First-principles data

[DFT (PBEsol)] AlSb (space group #216) (remark: without LO-TO splitting): highest optical phonon frequency at Γ = 311 cm^-1; vs observed: highest zone-centre phonon = 319 cm⁻¹ (infrared reststrahlen reflectivity)
[DFT (PBEsol)] TiRuAgAl (space group #119) (remark: without LO-TO splitting): highest optical phonon frequency at Γ = 323 cm^-1
[DFT (PBEsol)] Cd₂SSe (space group #156) (remark: without LO-TO splitting): highest optical phonon frequency at Γ = 263 cm^-1
[PET-OMAD-S (machine-learned potential)] ScAu (space group #221) (remark: without LO-TO splitting): highest optical phonon frequency at Γ = 150 cm^-1
[PET-MAD-S 1.6 (machine-learned potential)] VTiC (space group #160) (remark: without LO-TO splitting): highest optical phonon frequency at Γ = 682 cm^-1
[DFT (r2SCAN)] δ′-NbN (remark: without LO-TO splitting): highest optical phonon frequency at Γ = 665 cm^-1
[DFT (PBEsol)] WNb₂CN₂ (space group #187) (remark: without LO-TO splitting): highest optical phonon frequency at Γ = 692 cm^-1
[PET-OMat-S (machine-learned potential)] fluorite-type SrCl₂, (001)-plane biaxial strain: +3%, cell clamped out of plane (remark: without LO-TO splitting): highest optical phonon frequency at Γ = 165 cm^-1
[PET-OMAD-S (machine-learned potential)] CaAl2Si2-type BaCd₂As₂ (remark: without LO-TO splitting): highest optical phonon frequency at Γ = 161 cm^-1
[DFT (PBEsol)] cubic perovskite CsHgF₃ (remark: without LO-TO splitting): highest optical phonon frequency at Γ = 361 cm^-1
[DFT (PBEsol)] TaNbSi (space group P3m1) (remark: without LO-TO splitting): highest optical phonon frequency at Γ = 423 cm^-1
[MACE-MPA-0 (machine-learned potential)] AgAl₅ (space group #10) (remark: without LO-TO splitting): highest optical phonon frequency at Γ = 257 cm^-1